Simulation summary

formula  symmetry  case  observed  functional  remark  result
La₂SiBr₂  No. 166  -  -  r2SCAN+D3(BJ)  -  calculated energy gap 0.55 eV
argentous oxide (Ag₂O)  No. 166  +1.2% biaxial strain in the (0001) plane  -  PBEsol  -  density of states within about 0.2 eV of the Fermi energy 0.696 states/eV per atom; energy difference ΔE with respect to the unstrained lattice 0.916 meV atom⁻¹; mean biaxial stress (tension positive) 1.088 GPa
RhCo₇  No. 187  -  -  PET-OMat-S (machine-learned potential)  -  atomic volume 11.3 Å³/atom
InCuAl2O4  P-6m2  -  -  WC  doubtful: the gap is so narrow that the bands may be crossed or inverted  calculated energy gap 0.03 eV
Na₆AsPS₈  No. 6  -1% uniaxial strain along [001]  -  r2SCAN+rVV10  -  calculated minimum direct energy gap 2.587 eV
FeRhPtAu₅  No. 25  -  -  SOGGA  -  net magnetic moment μ 0.53 μB/atom
Fe2Mg2OTe3  P-4m2  spins up-up-down-down  -  N12  -  calculated energy gap 0.00 eV
Pt₂ZnPb₂  No. 164  -  -  HSE06  -  calculated energy gap 0.00 eV
NaFeF3  Cmcm  -1% uniaxial strain along [010]  unstrained NaFeF3 (Pnma): ordered moment 4.246 μB (for Fe, 2 K, neutron powder diffraction)  PBEsol  -  density of states within about 0.2 eV of the Fermi energy 0.662 states/eV per atom; spin polarization P close to the Fermi level -100 %; maximum site-projected spin moment 3.646 μB; energy difference ΔE with respect to the unstrained lattice 0.344 meV atom⁻¹; σ (uniaxial, tension positive) -0.594 GPa
fluorine (F)  No. 87  at 4 GPa  -  rev-vdW-DF2  -  calculated minimum direct energy gap 2.431 eV
trivanadium silicide (V₃Si)  No. 82  on the lattice of Nb3Si  unstrained V3Si (phase not stated): band gap 0 eV (a metal, no gap)  r²SCAN  -  calculated energy gap 0.00 eV
Ca₂AlNS₂  No. 36  -  -  TPSSh  -  calculated minimum direct energy gap 4.061 eV
ScPt2Au  P4/mmm  -  -  M11-L  -  calculated energy gap 0.00 eV
C₁₄H₁₂N₂O₄  No. 2  -  -  r2SCAN+D3(BJ)  -  calculated minimum direct energy gap 3.180 eV
Y4AsSb3  Cmmm  -  -  MACE-MPA-0 (machine-learned potential)  -  ΔHf -1.25 eV per atom
Sr3WO6  Fm-3m  on the lattice of Ba3WO6  -  r²SCAN  -  mean distance to the closest neighbouring atom 2.243 Å; mean first-shell distance at the Sr site 3.010 Å